First-principles data

Task: estimate the PBEsol result for LuLaB8 (Pmc21).
Answer: lattice constant a 4.049 Å, lattice constant b 7.124 Å, lattice constant c 7.128 Å, density 6.467 g/cm³, mean distance to the nearest neighbour 1.905 Å and mean distance from La to its 18 nearest neighbours 2.852 Å

Task: estimate the PBEsol result for Hf substituting for Ti in Ba2ZrTiO6 (Fm-3m) (1 in 4).
Answer: lattice constant a 8.195 Å, mean distance from the doped site to its 6 nearest neighbours 2.052 Å and change in volume per atom 1.971 %

In the lab, YRh2Si2 (I4/mmm) shows a = 4.018, c = 9.897 Å (powder, X-ray diffraction).
Q: What does r²SCAN give for the yttrium rhodium silicide YRh2Si2 (I4/mmm)?
A: The lattice constant a is 4.042 Å and the lattice constant c is 9.948 Å.

Task: estimate the PBE+D3(BJ) result for HfPt2SSe5 (Cm).
Answer: lattice constant a 18.47 Å, lattice constant b 3.703 Å, lattice constant c 5.633 Å, density 8.588 g/cm³, mean distance to the nearest neighbour 2.515 Å and β of the conventional cell 91.76 °

Task: estimate the r²SCAN result for substitutional F on the O site (3-fold site) in strontium hafnium tin oxide Sr2HfSnO6 (C2/m) (doped with 4.17% fluorine).
Answer: lattice constant a 10.04 Å, lattice constant b 5.779 Å, lattice constant c 5.805 Å, mean distance from the doped site to its 2 nearest neighbours 2.275 Å and change in volume per atom 1.987 %

Q: What does PBE+D3(BJ) give for Sb substituting for Mo in TaWMo2Se8 (P-6m2) (16.7% Sb)?
A: The lattice constant a is 3.362 Å, the lattice constant c is 25.27 Å, the mean distance from the doped site to its 6 nearest neighbours is 2.737 Å and the change in volume per atom is 2.410 %.

Task: estimate the PBE result for CoAgAs4 (R-3m).
Answer: lattice constant a 4.217 Å, lattice constant c 21.78 Å, density 6.928 g/cm³, mean distance to the nearest neighbour 2.522 Å and shortest distance between two atoms 2.440 Å

In the lab, LiC (Immm) shows a = 3.656, b = 4.834, c = 5.442 Å (single crystal, powder X-ray diffraction, on the paper's own axes).
Q: What does r²SCAN give for the lithium carbide LiC (Immm)?
A: The lattice constant a is 3.607 Å, the lattice constant b is 4.814 Å and the lattice constant c is 5.351 Å.

Q: What does PBEsol give for the Ti-Co-Al compound Ti3Co4Al5 (Pm)?
A: The lattice constant a is 5.408 Å, the lattice constant b is 3.618 Å and the lattice constant c is 8.534 Å.

Q: What does PBEsol give for Zr substituting for Hf in MoSi2-type Hf2Cu (I4/mmm) (under -0.8% of biaxial strain in the (001) plane, 10% Zr)?
A: The lattice constant a is 3.109 Å, the lattice constant c is 11.15 Å, the mean distance from the doped site to its 12 nearest neighbours is 2.999 Å and the change in volume per atom is 0.203 %.

In experiments on BaZnBO3F (P-6), a = 5.066 Å.
Q: What does PBE give for BaZnBO3F (P-6)?
A: The lattice constant a is 5.111 Å, the lattice constant c is 4.355 Å, the density is 4.727 g/cm³, the mean distance to the nearest neighbour is 1.789 Å and the mean distance from Zn to its 5 nearest neighbours is 2.054 Å.

Q: What does PBE give for Br substituting for Te (site 2 of 3) in In4GaTe5 (R-3m) (20% Br)?
A: The lattice constant a is 4.346 Å, the lattice constant c is 57.42 Å, the mean distance from the doped site to its 6 nearest neighbours is 3.272 Å and the change in volume per atom is 4.201 %.